Formula	Symmetry	Case	measured	Theory	Remark	Result
wurtzite ZnO	P63mc	-	-	MACE-MPA-0+D3(BJ) (machine-learned potential)	-	lowest zone-centre optic mode frequency (negative when imaginary) 91.21 1/cm
CoAgAl2	P4mm	on the lattice of CoCuAl2	-	GGA-PBEsol	-	magnetization M 0.2 Bohr magnetons per atom
DyVSb3	Pbcm	-	-	GGA-PBE	-	mean atomic volume 24 Å³/atom
sodium hexafluoroscandate	Fm-3m	-	-	GGA-PBEsol	-	m_e* 0.60 m0
Mg6CdZnO8	P4/mmm	+0.75% equibiaxial strain in (001)	-	GGA-PBE	-	elastic strain energy 0.840 meV per atom; average in-plane stress (tensile positive) 1.873 GPa
E-phase TiNiSi	-	+3% equibiaxial strain in (100)	unstrained TiNiSi (Pnma): volume = 13.19 Å³/atom (diffraction)	PET-MAD-S 1.6 (machine-learned potential)	-	mean atomic volume 13 Å³/atom
Hg2TeS	P-4m2	in the unit cell of Cd2TeS	-	GGA-PBEsol	without LO-TO splitting	maximum zone-center phonon frequency (no LO-TO splitting) 225 1/cm
half-Heusler ZrPtGe	F-43m	on the lattice of TiPtGe	-	B3LYP	-	theoretical bandgap energy 2.4 eV
YNiC2	Amm2	-1% equibiaxial strain in (001)	YNiC2 (Amm2): a = 3.572, b = 4.507, c = 6.032 Å (single crystal, 320 K, single-crystal X-ray diffraction, on the paper's own axes)	r²SCAN	-	lattice parameter along the a axis 3.573 Å; lattice parameter b 4.445 Å; lattice parameter c 6.028 Å; density ρ 5.954 g/cc; avg. NN distance r_NN 1.823 Å; shortest Ni nearest-neighbour distance 1.925 Å
Fe3CoPt3Ni5	Pmm2	+1% equibiaxial strain in (001)	-	GGA-PBE	-	N(E) within ~0.4 eV of E_F 0.808 states/eV per atom; spin polarization near the Fermi level -53.04 %; largest atomic spin magnetic moment 3.047 μB
cristobalite-type boron phosphate	-	+1.6% equibiaxial strain in (001)	-	GW (G0W0@PBE)	-	theoretical bandgap energy 10.4 eV
C15 ScAl2	-	-	-	PET-OMat-S (machine-learned potential)	-	Voigt–Reuss–Hill shear modulus 71.88 GPa; Young's modulus (Voigt–Reuss–Hill average) 169.3 GPa; C11 186.9 GPa; C12 37.96 GPa; C44 70.21 GPa; Voigt-Reuss-Hill Poisson ratio ν_VRH 0.178
Sr2AlTaTe6	C2/m	-	-	MACE-MPA-0 (machine-learned potential)	without LO-TO splitting	maximum zone-center phonon frequency (no LO-TO splitting) 230 1/cm
Ba2NCl	R-3m	-	-	GGA-PBE	-	density ρ 4.720 g/cc; avg. NN distance r_NN 2.950 Å; lattice parameter along the a axis 4.141 Å; lattice parameter c 23.03 Å; average of the 3 shortest interatomic distances from the Ba site 2.815 Å
LiAgGa2S4	I-42m	-1.2% biaxial strain in the (001) plane	-	HSE06@PBE	-	theoretical bandgap energy 2.7 eV
ScIn2AlO6	R3	-	-	GGA-PBE	doubtful	hole conductivity effective mass (directional harmonic mean) 2.333 m0
SbB5N6	Amm2	-	-	LDA	doubtful	N(E) within ~0.4 eV of E_F 0.230 states/eV per atom
HfZr2NbO8	I-4	-3% strain along [001], no Poisson relaxation	-	GGA-PBE	-	avg. NN distance r_NN 2.043 Å; shortest Nb nearest-neighbour distance 1.989 Å; maximum first-shell Nb–neighbour separation r_max 1.989 Å
CSi2N4	P21/m	+2% uniaxial strain along [010], other dimensions held	-	HSE06@PBE	-	theoretical minimum direct band gap 3.621 eV
CeAg2Si2	I4/mmm	-	-	GGA-PBEsol	-	magnetization M 0.1 Bohr magnetons per atom
KTlCrO3	Cmcm	-	-	PBE+U	-	lattice parameter along the a axis 5.799 Å; lattice parameter b 14.43 Å; lattice parameter c 5.383 Å
CuPt-ordered GaAlAs2	-	uniaxially strained by +3.6% along [0001]	-	GGA-PBE	-	elastic strain energy 11.01 meV per atom; uniaxial tensile stress (negative in compression) 4.164 GPa
MgCd3Se4	Amm2	on the lattice of MgCd3S4	-	GGA-PBE	-	m_e* 0.11 m0
PdNi3In2	P-6m2	-	-	GGA-PBEsol	-	lattice parameter along the a axis 5.044 Å; lattice parameter c 4.305 Å; density ρ 8.965 g/cc; avg. NN distance r_NN 2.531 Å; shortest In nearest-neighbour distance 2.522 Å; maximum first-shell In–neighbour separation r_max 2.912 Å